Simulation summary

formula, symmetry, case, experiment, functional, remark, result
Rb2SeCl4IBr, "I4mm, no. 107", +2.4% biaxial strain parallel to (110), -, r2SCANh, -, theoretical direct band gap 2.890 eV
KAsF6, "R-3, no. 148", uniaxial strain ε = -3% along [0001], -, LDA, -, theoretical direct band gap 4.791 eV
HfSH2, R3m, -, -, HISS, -, theoretical direct band gap 1.605 eV
AuKO2, "Cmcm, no. 63", -0.75% biaxial strain parallel to (001), -, DSH, -, theoretical direct band gap 5.732 eV
Ti2La2O7, "C2/m, no. 12", -, Ti2La2O7 (P21): optical gap = 4.0 eV, M06-SX, -, theoretical direct band gap 6.059 eV
Ca4Si2Se7S, "Pm, no. 6", +0.8% biaxial strain parallel to (100), -, HSE06, -, theoretical direct band gap 3.368 eV
MoHgO4, "C2/c, no. 15", "under uniaxial strain of +2.4% in the [100] direction, other dimensions fixed", -, LDA, -, theoretical direct band gap 2.281 eV
Cd4MgO5, "I4/m, no. 87", -, -, HSE06, -, theoretical direct band gap 2.610 eV
InNbO4, F-43m, -, -, HSE06, -, theoretical direct band gap 6.007 eV
Cs2HfCl4Br2, C2/m, +1% biaxial strain in the (100) plane, -, HSE06, -, theoretical direct band gap 5.011 eV
Mo3WO12, Cm, at 4 GPa, -, HSE06, -, theoretical direct band gap 2.320 eV
AlGa3Sb2As2, "Pmm2, no. 25", -, -, PBEsol, doubtful: the gap is so narrow that the bands may be crossed or inverted, theoretical direct band gap 0.081 eV
Li2SiSSe2, Cmc21, on the lattice of Li2GeSSe2, -, HSE06, -, theoretical direct band gap 3.522 eV
3R-CuScO2, -, +1% biaxial strain parallel to (11-20), "unstrained CuScO2 (3-layer polytype, R-3m): optical gap = 3.88 eV (powder, UV-vis absorption spectra)", HSE06, -, "theoretical direct band gap 3.693 eV; E(ε) − E(0) 2.679 meV per atom; average in-plane normal stress (+ tensile, − compressive) 3.318 GPa"
Sr5Se4Te, "Immm, no. 71", uniaxial strain ε = +3.6% along [001], -, LDA, -, theoretical direct band gap 1.904 eV
CaSrBa2O4, "P2/m, no. 10", shear strain of +3.6% between the [100] and [010] directions, -, HSE06, -, theoretical direct band gap 3.592 eV